According to DFT-HSE06, orthorhombic AgInSe₃Zn [C222₁, no. 20] has a theoretical smallest direct gap of 1.25 eV.

At the DFT-HSE06 level, Hf6PtC4 [C2/m] shows a theoretical band-gap energy of 0.0 eV.

At the the bands' velocities (r2SCAN, with PBEsol's spin-orbit correction) level, LaTe [P63/mmc] (spin-orbit: if heavy) shows an ωp (r2SCAN + SOC correction, if any) of 3.00 eV.

At the DFT-r2SCAN level, monoclinic GeNi₂Si [P2₁/m, no. 11] shows a width of the photon-energy range with indefinite permittivity of 0.00 eV, a chroma of 5, a CIELAB lightness of 78, a CIELAB a* of -1, a CIELAB yellow-blue coordinate b* of 5 and a minimum plasma energy over polarizations of 4.74 eV.

At the HSE06, of the electrons alone, at long wavelengths level, rhombohedral AlSbTeZn [R3m, no. 160] shows a n of 2.947 and a birefringence of 0.022.

At the Boltzmann equation in r2SCAN+U level, monoclinic CuO₆Se₂Sr [C2/c, no. 15] (remark: without scattering by spins) shows a maximum-to-minimum directional phonon thermal conductivity ratio at 300 K from r²SCAN+U of 2.15, a lattice thermal conductivity along the least conductive direction at 300 K (r2SCAN+U) of 1.66 W m⁻¹ K⁻¹ and a κl,avg (300 K, phonon BTE, r2SCAN+U) of 2.78 W m⁻¹ K⁻¹.

According to DFT-r2SCAN, Y(OH)S [P21/m] has a modulus of rigidity (G) of 34 GPa and an E-modulus of 89 GPa.

According to DFT-r2SCAN, monoclinic Au₂STe [Cm, no. 8] has a theoretical band-gap energy of 0.1 eV.

According to DFT-r2SCAN, the (001) surface plane of tetragonal CuIn₅S₄Se₄ [P4̄2m, no. 111] has a surface energy σ of 0.2 J/m².

At the DFT-r2SCAN level, cubic AlGd₃O [Pm3̄m, no. 221] (remark: without scattering by electrons or spins; metallic, and in good metals electrons carry most of the heat; the lattice part leaves out scattering by electrons, so may be too high) shows a κ_lat along the a axis at 300 K from the phonon Boltzmann equation in r2SCAN of 7.31 W m⁻¹ K⁻¹, a r2SCAN lattice thermal conductivity κL in the b direction at 300 K from the phonon Boltzmann equation of 7.31 W m⁻¹ K⁻¹, a κL along c at 300 K (r2SCAN-BTE) of 7.31 W m⁻¹ K⁻¹, an average lattice thermal conductivity κL at 300 K without isotope scattering (Boltzmann transport equation, r2SCAN) of 7.47 W m⁻¹ K⁻¹ and a lattice thermal conductivity along the most conductive direction at 300 K (BTE, r2SCAN) of 7.31 W m⁻¹ K⁻¹.

According to DFT-r2SCAN, the (112) surface of MoCoB2 [Pnma] has a work function φ of 5.1 eV.

According to r2SCAN+rVV10, rhombohedral In₃LiSr₄ [R3̄m, no. 166] has a current spin polarization P (majority minus minority) of 0.00 %, an rms Fermi velocity of 5.13 10⁵ m/s, a minimum directional plasma frequency of 3.23 eV, a ρλ figure of merit of 24.3 10⁻¹⁶ Ω m², a ρ0λ along the optimal transport axis of 22.8 10⁻¹⁶ Ω m² and a ρ0λ along the worst transport axis of 25.0 10⁻¹⁶ Ω m².

At the vdW-DF-cx level, monoclinic Hg₈In [C2/m, no. 12] shows a total magnetic moment per atom of 0.0 μB/atom.

At the DFT-r2SCAN level, tetragonal AuPd₂Zr₂ [I4/mmm, no. 139] shows a compression modulus of 155 GPa.

According to DFT-r2SCAN, monoclinic O₂Ti₅ [C2/c, no. 15] has a density ρ of 4.98 g/cm^3, a formation energy ΔEcp relative to the most competing phases of 15 meV atom⁻¹, a cohesive energy per atom of 5.86 eV/atom and a Fermi-level density of states of 0.39 per eV per atom.

At the DFT-r2SCAN level, cubic Ca₄Rh₃ [I4̄3d, no. 220] shows a total magnetic moment per atom of 0.0 μB/atom.

According to phonons alone in r2SCAN, at 300 K, In4AsSe3 [I4/mmm] has an electron MFP at 300 K (r²SCAN, incl. SOC correction if any) of 5.5 nm and an intrinsic (phonon-limited) resistivity ρe-ph at T = 300 K (r²SCAN plus SOC correction, if any) of 25.67 μΩ·cm.

According to DFT-r2SCAN, cubic Ba₄O₃ [Pm3̄m, no. 221] has an rms Fermi velocity of 4.97 10⁵ m/s, an a-axis plasma energy ħω_p of 2.84 eV, an unscreened plasma frequency along b of 2.84 eV and an intraband plasma frequency for c-axis polarisation of 2.84 eV.

At the DFT-r2SCAN level, orthorhombic Pd₂Zn [Pnma, no. 62] shows a volume of 14 Å³ per atom.

According to AMSET without the carriers' screening of phonons (r2SCAN's bands fitted to HSE06's, with spin-orbit coupling), monoclinic Hg₂S₃TeZn₂ [C2, no. 5] has an AMSET hole drift mobility at T = 600 K of 12 cm2/V·s, a p-type PF_max (AMSET, 600 K) of 7.5 μW/(cm K²), a p-type Seebeck coefficient S (10¹⁹ cm⁻³, 600 K, AMSET) of 351 μV/K, a figure of merit zT at 600 K and optimal hole doping, using an assumed value of κl of 0.28, an AMSET hole mobility along the second-best axis at 600 K of 10 cm2/V·s and an intrinsic hole–polar-phonon scattering rate at 600 K of 218.1 per ps.

When KNO2 (Cm) is measured, the formation enthalpy is -370.2 kJ/mol, or -0.9592 eV/atom (monoclinic, 298 K). At the rev-vdW-DF2 level, KNO2 [Cm] shows an enthalpy of formation of -1.0 eV/atom.

According to DFT-r2SCAN, Y4RhGa3 [Pmm2] has a compression modulus of 75 GPa.

At the r2SCAN+rVV10 level, orthorhombic SnTe₄Zr [Cmc2₁, no. 36] shows a density ρ of 6.23 g/cm^3, a formation energy ΔEcp relative to the most competing phases of 5 meV atom⁻¹ and a cohesive energy per atom of 3.89 eV/atom.

At the r2SCAN, from the Fermi surface level, orthorhombic GeTe₃Y₄ [Cmmm, no. 65] shows a directionally averaged Drude plasma energy of 3.37 eV.

According to DFT-r2SCAN, orthorhombic Ag₃Ga₈Mg₃ [Immm, no. 71] has an enthalpy of formation of -0.1 eV/atom.

At the r2SCAN, from the optical spectrum level, Rh2In5 [P63/mmc] shows a Drude plasma frequency of 2.20 eV.

According to DFT-r2SCAN, monoclinic Na₄O₆TeZn [C2, no. 5] has a volume of 11 Å³ per atom.

At the DFT-r2SCAN level, the (211) surface of NaSrB12 [Fm-3m] shows a surface energy σ of 2.1 J/m².

According to DFT-r2SCAN, the (001) surface plane of breyite (calcium metasilicate) has a VBM depth below vacuum of 6.6 eV.

At the DFT-r2SCAN level, the (010) surface plane of AlB₂Cr₂ MAB phase shows a work function φ of 4.0 eV.

As measured, Pd3P2S8 (P-3m1) has a band gap of 2.12 eV. According to DD-r2SCANH with spin-orbit coupling, trigonal palladium thiophosphate (Pd₃P₂S₈) [P3̄m1, no. 164] has a theoretical band-gap energy of 2.7 eV.

According to r2SCAN+DMFT at 600 K with U = 11 eV and no U on the anions, pseudobrookite-type cobalt dititanate (u: 11.0, double counting: following, bands: r2scan, kelvin: 600, wavelength: 633) has a band gap in the paramagnetic state (DMFT optics) of 2.6 eV, a DMFT-calculated reflectivity R at λ = 633 nm of 16 %, an α_DMFT(λ = 633 nm) of 0.0 per μm, an optical absorption edge of the insulator at α = 5 μm⁻¹ from dynamical mean-field theory of 3.2 eV and a solar-weighted absorptance of the 200-nm-thick insulator film from dynamical mean-field theory of 7.2 %.